DFT results

According to MACE-MPA-0 (machine-learned potential), GaBr2I (P6_3/mmc) (remark: doubtful: it relaxed to a cell whose proportions differ from the given one's by over 8%) has a volume of 48.3 Å³ per atom. According to DFT-PBEsol, RbNa2PS4 (I-42m) has a volume of 25.4 Å³ per atom. As measured, Nb (Im-3m) has a volume of 18.07 Å³/atom (diffraction). At the DFT (LDA) level, omega-Nb shows a volume of 17.6 Å³ per atom. According to DFT-PBEsol, PtRhIrTi (Pmmm) has a volume of 14.1 Å³ per atom.